Calculated properties

1. ordered Hf0.5Zr0.5GeO4 (I-4): revPBE mean atomic volume 10.9 Å3/atom
2. ordered W0.25Mo0.75C (Imm2): rev-vdW-DF2 average DOS within approximately ±0.2 eV of the Fermi level 0.193 states/eV per atom
3. rocksalt CdSe: PBE bulk elastic modulus 61 GPa [experimental value: bulk modulus 74 GPa (6-coordinate, high-pressure phase)]
4. GaAl2Sb3(010) (Imm2), 19.6 Å thick: HSE06 ionization potential (IP) 5.11 eV
5. Mo2SSe3 (P3m1), neutral Mo vacancy (next to 6 Se), 24-atom cell: r2SCAN+D3(BJ) mean outward relaxation of the nearest neighbours around the defect -0.055 Å, largest displacement of a host atom 0.062 Å
6. D019 MoRh3 (P63/mmc), neutral V(Rh) defect, supercell size: 24 atoms, chemical potential limit: Mo-rich: PBE energy of formation 1.94 eV
7. ordered Al0.5Ga1.5O3 (Cm): SevenNet-0 (machine-learned potential) mean atomic volume 10.7 Å3/atom
8. ordered In0.8Ga0.2Sb(11-20) (R3m), 4.6 Å thick: PBEsol average distance from each atom to its closest neighbor 2.732 Å, separation of the film's two opposite outermost atomic planes 3.010 Å, closest atom–atom distance 2.605 Å
9. Cu3AgI4 (P-43m): PBEsol (remark: doubtful) static dielectric constant ε_0 7.7
10. Sb2Te3 (R-3m), nanosheet, 3 ML: LDA cleavage energy 0.31 J/m2
11. Ge: GFN1-xTB (tight binding) ν (Hill average) 0.294, speed of sound (longitudinal, polycrystalline) 4.796 km s⁻¹, v_t (polycrystal) 2.592 km s⁻¹, θ_D from the mean sound velocity 297.1 K [experimental value: Poisson's ratio 0.27 (diamond, 300 K), longitudinal speed of sound 5400 m/s (low frequency), transverse speed of sound 3.1 km/s (293 K), Debye temperature 378 K (diamond, 0 K)]
12. HfGe2, (001) film, about 9 Å thick: LDA E_vac − E_F 4.47 eV
13. BiSbScFeO6 (R3): LDA m_h* (harmonic average over directions) 4.606 m0, maximum atom-resolved spin moment 4.051 μ_B, energy of mixing ΔE_mix (reference states: Bi2ScFeO6 and Sb2ScFeO6, both in space group R3) -6.533 meV per atom
14. CaBr2, neutral V(Br) defect in a sheet, calculated in a cell of 36 atoms: PBE+D3(BJ) (remark: doubtful) ionization potential (IP) 4.48 eV
15. rutile SnO2 (P42/mnm), (001) surface, 8.0 Å film: r2SCAN ionization potential (IP) 6.76 eV [experimental value: SnO2 (rutile, P42/mnm): ionisation energy 8.5 eV]
16. Ge3Sn (C2/m), (110) surface, 11.9 Å film, hydrogen-capped: r2SCAN conduction band minimum below the vacuum level 3.81 eV